Task: estimate the GFN1-xTB (tight binding) result for Ga2Al5As7 (C2) (-1.5% biaxial strain in the (100) plane).
Answer: volume 22.0 Å3/atom

Q: What does PBE+D3(BJ) give for WZrSSe3 (P3m1)?
A: The volume is 21.2 Å3/atom.

Q: What does DFT (LDA) give for ordered Ga0.5Al0.5P (R3m)?
A: The volume is 19.9 Å3/atom.

Task: estimate the r2SCAN+rVV10 result for simple cubic bismuth (Pm-3m).
Answer: volume 34.0 Å3/atom
Experimentally, Bi (R-3m) has a volume of 35.38 Å³/atom (diffraction).